Calculated properties

Within r2SCAN+rVV10, Sc4As3S (space group Cmmm) (remark: 100% if the elements aren't told apart) is found to have an area fraction of the dominant facet family in the Wulff shape of 68 %. Within r2SCAN meta-GGA, triclinic Sn7CoZn8Cu16Se24S8 (space group P1, No. 1) is found to have a compression modulus of 67 GPa. Lu2IrGa8 (space group P4/mmm) was studied in r2SCAN meta-GGA, where its ΔE_f equals -0.54 eV/atom. Within r2SCAN meta-GGA, tetragonal WNb4Si3 (space group I4/mcm, No. 140) is found to have a compression modulus of 220 GPa. Within HSE06+D3, trigonal Ga2MgTe4 (space group P-3m1, No. 164) is found to have a V/N of 29.1 A^3/atom. Within r2SCAN+rVV10, Sr2AgZn7 (space group P-4m2) is found to have a density of 6.12 g/cm^3, an energy above the lowest-energy combination of other phases of 41 meV per atom, a cohesive energy (E_coh) of 2.09 eV/atom and a N(E_F) of 0.49 per eV per atom. A (20-1) slab of monoclinic In3AsTe3 (space group Cm, No. 8) was studied in r2SCAN+rVV10, where its surface energy γ equals 0.49 J/m^2. Within r2SCAN meta-GGA, MnNi3Ge2 (space group P21/m) is found to have a density of 8.29 g/cm^3, an energy above the lowest-energy combination of other phases of 28 meV per atom, a cohesive energy (E_coh) of 4.43 eV/atom and a N(E_F) of 0.51 per eV per atom. orthorhombic PbS (space group Cmcm, No. 63) was studied in HSE06+D3, where its theoretical minimum vertical gap between the valence and conduction bands equals 1.61 eV, its density equals 8.08 g/cm^3 and its energy above the lowest-energy combination of other phases equals 15 meV per atom. Measurements on PbS (cubic, Fm-3m) find a density of 7500 kg/m³ (299 K). Measurements on PbS (rocksalt, Fm-3m) find a smallest direct gap of 0.41 eV (300 K, direct). rhombohedral TiCdBi2O6 (space group R3, No. 146) was studied in r2SCAN meta-GGA, where its V/N equals 13.8 A^3/atom. Ni7RuO16 (space group P-3m1) was studied in r2SCAN+U+rVV10, where its theoretical electronic band gap equals 0.00 eV. Within MS2, triclinic Zn24Ca7GeO32 (space group P1, No. 1) is found to have a ΔE_f of -1.68 eV/atom. rhombohedral Ga7Ag8SbO16 (space group R-3m, No. 166) was studied in HSE06 hybrid DFT, where its theoretical electronic band gap equals 0.00 eV. tetragonal In3BiTe2 (space group I4/mmm, No. 139) was studied in a learned potential, on slabs that it relaxed and DFT didn't, where its Wulff-averaged surface energy from slabs optimized by a machine learning interatomic potential without DFT relaxation equals 0.43 J/m^2, its area fraction of the dominant facet family in the Wulff shape (MLIP-relaxed slabs, no DFT relaxation) equals 46 %, its flatness of the Wulff polyhedron based on surface slabs relaxed only with a machine-learned force field equals 1, its elongation of the Wulff construction from slabs optimized with a machine learning interatomic potential but not with DFT equals 1 and its equilibrium morphology sphericity (slabs optimised by ML potential, not by DFT) equals 0.906. Within r2SCAN meta-GGA, rhombohedral VCuO3 (space group R3c, No. 161) is found to have a net spin moment of 0.00 μB per atom. Within r2SCAN+D4, a (201) slab of monoclinic AsTeSe4 (space group C2/m, No. 12) (remark: perhaps lowered by a distortion) is found to have a surface energy γ of 0.22 J/m^2. Within r2SCAN meta-GGA, cubic Mo3Ta5 (space group Im-3m, No. 229) (elements: metals) is found to have a minimum site-exchange energy of two unlike atoms of -0.27 eV. Within a search for surface states (r2SCAN+rVV10, from the crystal's gap and with no slab), orthorhombic AgSbTe (space group Pnma, No. 62) (remark: with no slab calculated) is found to have a theoretical E_g(surface, semilocal) of 0.00 eV. A (112) slab of tetragonal In4CdCu (space group P4/mcc, No. 124) was studied in r2SCAN meta-GGA, where its surface energy γ equals 0.49 J/m^2. A dilute Fe dopant in orthorhombic Sn7Ag24Fe (space group Imm2, No. 44) was studied in DFT-LDA (remark: with the Fe on Ag), where its impurity solution enthalpy equals 1.36 eV, its dopant solution energy at the solubility limit equals 1.37 eV, its volume change per dopant atom equals -5.7 Å³ and its dopant–vacancy binding energy equals 0.02 eV. Within r2SCAN meta-GGA, a (10-10) slab of hexagonal AlZr5Sb3 (space group P63/mcm, No. 193) is found to have a surface energy γ of 1.19 J/m^2. monoclinic Ag8MoGe7Si8P24 (space group Cm, No. 8) was studied in r2SCAN meta-GGA (remark: the magnetic order is undecided), where its net spin moment equals 0.00 μB per atom. Within r2SCAN+rVV10, a (01-12) slab of ilmenite TiCdO3 (space group R-3, No. 148) is found to have a surface energy γ of 1.26 J/m^2. La7Cu16NiO32 (space group P1) was studied in r2SCANh, where its theoretical electronic band gap equals 1.02 eV. The (010) surface of MgCd2Te3 (space group Cc) was studied in the study of adsorption in HSE06+D4 (starting from r2SCAN+rVV10's structures), where its O* adsorption energy ΔE_ads (hybrid DFT, HSE06+D4) equals 1.57 eV, its S* adsorption energy ΔE_ads (hybrid DFT, HSE06+D4) equals 0.33 eV and its HSE06-D4 adsorption energy of O relative to that of S equals 1.237 eV. Within r2SCAN meta-GGA, a (041) slab of orthorhombic SnTbGe (space group Cmcm, No. 63) is found to have a WF of 4.32 eV. trirutile-type Ta2MgO6 was studied in HSE06 hybrid DFT, where its theoretical minimum vertical gap between the valence and conduction bands equals 4.48 eV. In experiments on it, the optical gap is 4.28 eV (at an unstated temperature, from the absorption edge in transmission, on a single crystal). A neutral beryllium vacancy (V_Be) in tetragonal Be4KP3 (space group P4/mmm, No. 123) (under beryllium-rich conditions) was studied in r2SCAN meta-GGA, where its E_f equals 1.83 eV. The (100) surface of CuSn2As3 (space group Cc) was studied in RPBE, where its surface energy γ equals 0.43 J/m^2. Within the study of adsorption in the RPA (on RPBE's orbitals and structures), a (010) slab of orthorhombic Al5Rh6Hf (space group Cmmm, No. 65) is found to have an energy of on-top CO relative to the most favourable alternative site in the random-phase approximation of -0.54 eV. Within TASK, famatinite-type Ga0.75Al0.25As is found to have a theoretical direct–fundamental bandgap difference (TASK) of 0.04 eV. Within r2SCAN+rVV10, triclinic Cd3Hg8CuTe12 (space group P1, No. 1) is found to have a ΔE_f of -0.23 eV/atom.